Formula & Method & ΔEf [eV per atom] & experimental value \\
\hline
CuAl2-type AgIn2 & r2SCAN & 0.0 & - \\
rock salt scandium phosphide & r2SCAN+rVV10 & -1.7 & formation enthalpy = -343 kJ/mol (298 K, Knudsen effusion at 1767-2209 K) \\